{"formula": "La2CuGeAl6", "sg": "P4mm", "xc": "DFT-HSE06", "energy of formation [eV/atom]": -0.5}
{"formula": "SrGaInS4", "sg": "P4/nbm", "xc": "MACE-MPA-0 (machine-learned potential)", "elastic constant C44 [GPa]": 15.57, "Poisson's ratio (Hill average)": 0.269, "longitudinal speed of sound in a polycrystal [km/s]": 3.953, "transverse speed of sound in a polycrystal [km/s]": 2.223, "elastic Debye temperature [K]": 249.6}
{"formula": "MgTa2O5", "sg": "Cmcm", "xc": "TASK", "density of states within about 0.4 eV of the Fermi level [states/eV per atom]": 0.101}
{"formula": "Pt2Te2Cl3F", "sg": "P1", "xc": "DFT-HSE06", "calculated band gap [eV]": 1.5}
{"formula": "RhPt2Sn", "sg": "P4/mmm", "case": "+1.2% [110] uniaxial strain", "xc": "DFT-r2SCAN", "lowest optical phonon at the zone centre (negative if imaginary) [cm⁻¹]": 96.28}
{"formula": "Hf2Se4BrCl3", "sg": "P1", "xc": "r2SCAN+D3(BJ)", "volume [Å³/atom]": 26}
{"formula": "CrRu2Ga", "sg": "Fm-3m", "xc": "DFT-PBEsol", "net moment [μB/atom]": 0.3}
{"formula": "PtCu2Sn2", "sg": "P-6m2", "xc": "MS0", "density of states within about 0.2 eV of the Fermi level [states/eV per atom]": 0.260}
{"formula": "AgAsO3", "sg": "R-3", "xc": "DFT-HSE06", "volume [Å³/atom]": 12, "experiment": "AgAsO3 (Pca21): volume = 13.57 Å³/atom (diffraction)"}
{"formula": "MnPd2Pb", "sg": "Fm-3m", "xc": "r2SCAN+SOC", "density of states within about 0.2 eV of the Fermi level [states/eV per atom]": 0.441, "largest spin moment on one atom [μB]": 4.231, "largest orbital moment on one atom, in size [μB]": 0.008}
{"formula": "Zn5S2Se2Te", "sg": "R3m", "case": "+3% (10-10) biaxial strain, out-of-plane dimension fixed", "xc": "DFT (LDA)", "energy relative to the unstrained cell [meV/atom]": 19.00, "mean in-plane stress, positive in tension [GPa]": 4.372}
{"formula": "Sr3CuAg2As3", "sg": "R32", "case": "ε_biax = -1% in the (10-10) plane", "xc": "DFT-r2SCAN", "lattice constant c [Å]": 12.97, "density [g/cm³]": 5.892, "mean distance to the nearest neighbour [Å]": 2.731, "shortest distance from As to its first shell of neighbours [Å]": 2.393, "longest distance from As to its first shell of neighbours [Å]": 2.605, "strain normal to the (10-10) plane [%]": 0.520}